DFT results

Calculations on Cu3 Mo2 Pt6 W1 (#65) with PBEsol yield an aggregate compressional wave velocity VP of 4.945 km/s, a polycrystalline transverse sound velocity of 2.666 km/s and a Debye temperature from elastic constants of 366.7 K.
With rMS-RPBEl, we obtain for V_Pd⁰ (next to 2 In, 8 Pd and 2 Ti) in In1 Pd6 Ti1 (#123) (32-atom cell, from the pure elements) (remark: doubtful: it includes the strain energy of another functional's geometry) an E_f of 1.83 eV.
Calculations on Al_Hg (site 1 of 3) in Cd1 Hg1 Te2 (#6) (1 in 6) with SevenNet-0+D3(BJ) (machine-learned potential) yield an energy of substitution of -0.55 eV.
With LDA, we obtain for L12 PtNi3 an electronic density of states near the Fermi level (within about 0.4 eV) of 1.666 states/eV per atom, a spin polarization near EF of -41.07 % and a highest spin magnetic moment among all atomic sites of 0.609 μB.
Calculations on Ga_Cu in delafossite copper aluminum dioxide (#166) (1 in 7) with r2SCAN yield an energy of substitution of 0.48 eV.
Calculations on Au2 In1 Y1 (#194) with MACE-MPA-0 (machine-learned potential) yield an E_f of -0.70 eV/atom.
Calculations on Hf1 Te4 Ti1(110) surface (#74) (11.0 Å film) with PBEsol yield an electronic density of states near the Fermi level (within about 0.2 eV) of 0.268 states/eV per atom.
Calculations on Ir8 W1(001) surface (#139) (5.8 Å film) with r2SCAN+SOC (remark: doubtful: it includes the strain energy of another functional's geometry) yield a surface energy σ of 3.39 J m⁻².
With PBEsol, we obtain for a (100) film of YMnFeGe2 (about 8 Å thick, with Re for the outermost Mn) a mean NN distance of 2.490 Å, a height difference Δz between the highest and lowest atoms of 6.826 Å and a shortest interatomic distance between a substituted site and the remainder of the film of 2.389 Å.
With HSE06, we obtain for Nb5 Te4 (#87) an electronic density of states near the Fermi level (within about 0.4 eV) of 0.439 states/eV per atom.
Calculations on the (100) surface of TiNb3C2N2 (I4/mmm) (10.9 Å film) with r2SCAN yield an E_vac − EF of 3.42 eV.
Calculations on Zr_Hf⁰ in C1 Hf1 S1 Zr1 (#160) (28-atom cell) with r2SCAN+SOC (remark: doubtful) yield an electronic density of states near the Fermi level (within about 0.4 eV) of 0.157 states/eV per atom.
Calculations on Mo4 Ta3 (#166) with PET-MAD-S 1.6 (machine-learned potential) yield an E_f of -0.19 eV/atom.
Calculations on a (11-20) film of Ga4BP4Sb (about 8 Å thick (on the ordered crystal's own axes), with N for the outermost P) with PBEsol yield a calculated minimum direct band gap of 0.495 eV.
Calculations on Ru_Y⁰ in La1 Ru4 Y1 (#216) (24-atom cell) with PBEsol yield an electronic density of states near the Fermi level (within about 0.4 eV) of 1.427 states/eV per atom.
Calculations on Al1 Ga1 Li4 Rh2 (#115) with PBEsol (remark: doubtful: two programs disagree under PBEsol) yield a real part of the complex refractive index at 193 nm of 1.063.
Calculations on a neutral O vacancy (site 6 of 8) in Mg3Cd2Zn3O8 (P3m1) (64-atom cell) with PBE0-1/3 yield a calculated largest eigenvalue gap in the neighborhood of the Fermi level of 2.269 eV and a calculated energy gap between occupied and unoccupied states of 2.269 eV.
Calculations on Sc_W in hexagonal tungsten monocarbide (#187) (1 in 18) with r2SCAN+rVV10 (remark: doubtful: it includes the strain energy of another functional's geometry) yield an energy of substitution of 1.78 eV.
Calculations on copper germanium sulphide (Cu2GeS3) (#36) with r2SCAN+rVV10 yield a calculated minimum direct band gap of 0.734 eV. Measurements on Cu2GeS3 (Cc) find a band gap of 1.59 eV (exciton photoluminescence).
Calculations on Cd4 Mg1 O5 (#139) with HSE06 yield a calculated energy band gap of 1.19 eV.
With r2SCAN+D3(BJ), we obtain for As7 B2 Ga2 In4 N1 (#1) (close pair) a calculated energy gap between occupied and unoccupied states of 0.000 eV.
Calculations on As3 Cd2 P1 Sn2 (#5) with HSE06 yield a calculated energy band gap of 0.49 eV.
Calculations on Ca1 Cu1 Y2 (#123) with OFR2 yield an electronic density of states near the Fermi level (within about 0.2 eV) of 1.050 states/eV per atom and an avg. Fermi velocity vF of 2.629 10⁵ m/s.
Calculations on BrCl (Cmcm) with r2SCAN+D3(BJ) yield a lattice parameter a of 6.473 Å, a b lattice parameter of 4.620 Å and a c-axis lattice parameter of 7.701 Å.
Calculations on Ge1 Ir1 La1 (#194) with HISS yield a calculated energy band gap of 0.00 eV. Experiment gives Ge1 Ir1 La1 (tI12 (LaPtSi), I41md) a band gap of 0 eV (a metal, no gap).
With PBEsol, we obtain for Al1 In1 Si2 Sr3 (#44) a lowest zone-centre optic mode frequency (negative when imaginary) of 70.78 1/cm.
With HSE06, we obtain for Al2 Au4 Cu1 Mg1(10-10) surface (#166) (6.4 Å film) a calculated energy band gap of 0.00 eV.
With HSE06, we obtain for double perovskite Ca2AlNbO6(010) surface (8.1 Å film) a calculated minimum direct band gap of 4.316 eV.
Calculations on O5 Sr2 Y2 (#12) with MACE-MPA-0 (machine-learned potential) yield a mean atomic volume of 16.5 Å^3/atom.
Calculations on Pd_Si in beta-tungsten silicide (1 in 18) with r2SCAN yield an energy of substitution of 0.35 eV.
With PBEsol, we obtain for a (11-20) surface slab of Au1 In1 Sc1 (about 9 Å thick, with Mg for the outermost In) a mean NN distance of 2.765 Å, a height difference Δz between the highest and lowest atoms of 8.026 Å and a shortest interatomic distance between a substituted site and the remainder of the film of 2.712 Å.
Calculations on a (010) surface slab of Fe1 Pt3 V2 (about 11 Å thick ({110} on the underlying tetragonal axes), with Co for the outermost Pt) with PBEsol (remark: doubtful) yield an electronic density of states near the Fermi level (within about 0.2 eV) of 1.079 states/eV per atom, a spin polarization near EF of -21.31 % and a highest spin magnetic moment among all atomic sites of 1.944 μB.